DFT results

Compound  Symmetry  System  Theory  Remark  Result  measured
AlIn₂AsSb₂  P3m1, no. 156  +0.8% (0001) biaxial strain  GGA-PBEsol  -  E_strained − E_unstrained 1.148 meV/atom; average in-plane stress (tensile positive) 0.754 GPa  -
GaCu₂Ag₃Pd₂  Pmmm, no. 47  -  PET-OMat-S (machine-learned potential)  -  V/N 15 Å³ per atom  -
Al₂AgNi  R3m, no. 160  +3% (0001) biaxial strain  PW91  -  V/N 16 Å³ per atom  -
HgZnRb₄Cl₈  Pm, no. 6  keeping the Cs₄ZnHgCl₈ lattice  r2SCAN+rVV10  doubtful  hole effective mass (harmonic mean over directions) 1.467 m_0  -
CuAuCs₆O₂  P6̄m2, no. 187  biaxially strained by +1% in the (0001) plane, cell otherwise fixed  PBE+D3  -  calculated energy band gap 1.5 eV  -
Ga5AlBi6  P3m1  -  PET-OMAD-S (machine-learned potential)  -  shear modulus (VRH average) 17.65 GPa; isotropic Young's modulus in the Voigt–Reuss–Hill (VRH) scheme 45.91 GPa; elastic constant C11 64.02 GPa; elastic constant C12 30.35 GPa; elastic constant C13 20.72 GPa; elastic constant C33 74.01 GPa  -
Sr₂Li₂CTe  Pmn2₁, no. 31  uniaxial [100] strain of +1.6%  GGA-PBEsol  -  a 4.175 Å; b 7.501 Å; length of lattice vector c 8.369 Å; calculated density 4.165 g/cm^3; ⟨dNN⟩ 2.531 Å; minimum first-shell distance around Te 2.787 Å  -
ZrSiS₄  R3̄m, no. 166  -  GGA-PBE  doubtful: it includes the strain energy of another functional's geometry  formation energy from the elements -0.5 eV/atom  -
BiFe2AlO6  R3  -  MACE-MPA-0 (machine-learned potential)  -  minimum optical phonon frequency ω_min at the Γ point (imaginary modes negative) 105.2 1/cm  -
Mo  -  -  GGA-PBEsol  -  bulk modulus B0 277 GPa  bulk modulus 273 GPa (bcc, 298 K)
TaLaO₄  P4̄m2, no. 115  pressurized to 4 GPa  PET-OMat-S (machine-learned potential)  -  V/N 12 Å³ per atom  TaLaO4 (Cmc21) at ambient pressure: volume 13.70 Å³/atom (diffraction)
Al4PAs2Sb  Pmm2  +1% biaxial strain in the (001) plane  GFN1-xTB (tight binding)  -  V/N 22 Å³ per atom  -
PtNi4Si10  R-3m  -  SevenNet-0 (machine-learned potential)  -  bulk modulus B0 153 GPa  -
HfTiCN  P4/mmm, no. 123  biaxially strained by +2.25% in the (001) plane, cell otherwise fixed  MACE-MPA-0 (machine-learned potential)  without LO-TO splitting  highest-frequency Γ mode without LO–TO splitting 537 1/cm  -
RbCsFCl  P4mm, no. 99  uniaxial [110] strain of +1.5%  GGA-PBE  -  V/N 36 Å³ per atom  -
Co₄B₃  C2/c, no. 15  pressurized to 10 GPa  GGA-PBEsol  -  spin polarization near the Fermi level -14.67 %; max. atomic spin moment ms 0.183 Bohr magnetons  -
GaCrO₃  R32, no. 155  +0.75% (0001) biaxial strain  PET-OMat-S (machine-learned potential)  -  V/N 10 Å³ per atom  -
Ni₄PtPdFe₂  Pmm2, no. 25  -  EAM (force field)  without LO-TO splitting  highest-frequency Γ mode without LO–TO splitting 287 1/cm  -
Ge₄TeS₃Se₄  P3m1, no. 156  -  GGA-PBEsol  -  density of states N(E) averaged over approximately EF ± 0.4 eV 0.300 states/eV per atom  -
calcite CaCO₃  -  -  r²SCAN  -  CBM effective mass 1.85 m_0  -
Rb₂SiF₆  Fm3̄m, no. 225  uniaxial [111] strain of +1%  GGA-PBEsol  -  V/N 17 Å³ per atom  -
SnGeSi2Te8  P3  -  MACE-MPA-0 (machine-learned potential)  -  minimum optical phonon frequency ω_min at the Γ point (imaginary modes negative) -52.04 1/cm  -
HfNbCN  P-6m2  -  LDA  -  density of states N(E) averaged over approximately EF ± 0.2 eV 0.376 states/eV per atom; mean magnitude of the group velocity on the Fermi surface 6.126 10⁵ m/s  -
MoWC  I4̄m2, no. 119  -  GGA-PBEsol  -  a 4.273 Å; length of lattice vector c 7.990 Å; calculated density 13.29 g/cm^3; ⟨dNN⟩ 2.070 Å; minimum first-shell distance around W 2.054 Å; maximum first-shell W–neighbour separation r_max 2.137 Å  -